Calculated properties

| formula | space group | system | theory | remark | result | experiment |
|---|---|---|---|---|---|---|
| SnZnSSe | - | Br substituting for Se in a sheet, 25% Br | r2SCAN+rVV10 | doubtful | electron affinity 4.86 eV | - |
| tetragonal Y2CoNi3Si3Ge | P-4m2 | - | optPBE-vdW | doubtful: it includes the strain energy of another functional's geometry | excess enthalpy over a mechanical mixture of P-4m2 Y2CoNi3Ge4 and P-4m2 Y2CoNi3Si4 7.906 meV atom⁻¹ | - |
| tetragonal Ca4Sb2S | I-42d | bismuth on the antimony site, 1 out of 8 | sX-LDA | - | theoretical largest eigenvalue gap in the neighborhood of the Fermi level 1.198 eV; theoretical energy separation between the highest filled and lowest empty states 1.198 eV | - |
| cubic perovskite CsCdCl3 | - | neutral interstitial hydrogen atom, pure-element reservoirs, 35-atom supercell | HSE06 | doubtful: it includes the strain energy of another functional's geometry | formation energy E_f 2.16 eV | - |
| In3Ga2P3Sb2 | Cm | (010) surface, 6.3 Å film | r²SCAN | - | ionisation energy 5.21 eV | - |
| orthorhombic Mo3Rh5 | Amm2 | tungsten on the molybdenum site (site 3 of 3), 1 out of 12 | r²SCAN | - | unit-cell parameter a 4.373 Å; b 5.457 Å; unit cell dimension c 9.552 Å; ⟨d_NN⟩ (dopant site, 12-fold coordination) 2.723 Å; atomic volume change ΔΩ/Ω_0 0.057 % | - |
| tetragonal MgPt5P | P4/mmm | silver on the magnesium site, 1 out of 4 | HSE06 | - | ΔE_sub 3.29 eV | - |
| (110)-oriented cubic ZrRhAs surface | F-43m | t_film = 8.5 Å | HSE06 | - | ionisation energy 4.06 eV | - |
| tetragonal Hg2ZnSTe2 | I-4m2 | chlorine on the sulfur site, 1 out of 5 | LDA | doubtful: it includes the strain energy of another functional's geometry | ΔE_sub -0.05 eV | - |
| BaSb2B2O7 | R32 | - | PBEsol | - | formation energy from the elements -2.22 eV per atom | - |
| Cr3C2 | Cmcm | Fe substituting for Cr (site 2 of 2), 1 in 18 | v2-sregTM | - | density of states N(E) averaged over approximately E_F ± 0.4 eV 0.811 states/eV per atom | - |
| LiFePb2O6 | R3 | - | AM05 | - | density of states N(E) averaged over approximately E_F ± 0.4 eV 0.322 states/eV per atom; DOS spin polarization near E_F -65.83 %; largest single-site spin moment (m_max) 1.371 Bohr magnetons | - |
| tetragonal zircon BiVO4 | I41/amd | - | PBEsol | - | cell volume per atom 14.2 Å³ per atom | volume = 14.63 Å³/atom (diffraction) |
| rhombohedral PbZnTe2 | R3m | atomically thin sheet, thickness of 2 layers | sX-LDA | - | theoretical E_g (direct) 1.403 eV | - |
| Ir8Al7Co | I4/mmm | close pair | HSE06 | doubtful: it includes the strain energy of another functional's geometry | defect–defect interaction energy (negative if attractive) 0.494 eV | - |
| orthorhombic MgBe3C4N8 | I222 | - | PBEsol | - | D_calc 2.116 g/cm^3; average distance from each atom to its closest neighbor 1.376 Å; unit-cell parameter a 4.337 Å; b 8.725 Å; unit cell dimension c 8.768 Å; mean separation ⟨d⟩ between beryllium and its 4 closest neighbors 1.735 Å | - |
| (010)-oriented orthorhombic PdAu4Al surface | Amm2 | t_film = 6.0 Å | LDA | doubtful: it includes the strain energy of another functional's geometry | surface formation energy 1.75 J m⁻² | - |
| tetragonal Ti2IrRh5 | I4/mmm | - | WC | - | density of states N(E) averaged over approximately E_F ± 0.4 eV 0.884 states/eV per atom | - |
| monoclinic YScGe4 | P2/c | - | vdW-DF2 | doubtful: it includes the strain energy of another functional's geometry | formation energy from the elements -0.21 eV per atom | - |
| (11-20)-oriented rhombohedral TiCoAl2 surface | R-3m | t_film = 6.9 Å | PBEsol | - | theoretical band-gap energy 0.00 eV | - |
| zinc-blende HgSe | F-43m | phosphorus on the mercury site, 1 out of 16 | r²SCAN | - | unit-cell parameter a 6.191 Å; ⟨d_NN⟩ (dopant site, 4-fold coordination) 2.551 Å; atomic volume change ΔΩ/Ω_0 0.350 % | - |
| orthorhombic FeCo4Pt5 | Pmmm | - | MACE-MPA-0 (machine-learned potential) | without LO-TO splitting | highest optical phonon frequency at Γ 211 cm-1 | - |
| Li2ThAs2 | P-3m1 | Te substituting for As, 1 in 18 | SOGGA11 | - | theoretical largest eigenvalue gap in the neighborhood of the Fermi level 0.995 eV; theoretical energy separation between the highest filled and lowest empty states 0.000 eV | - |
| (010)-oriented monoclinic Ca6SeTe5 surface | C2/m | t_film = 6.6 Å | HISS | - | ionisation energy 4.68 eV | - |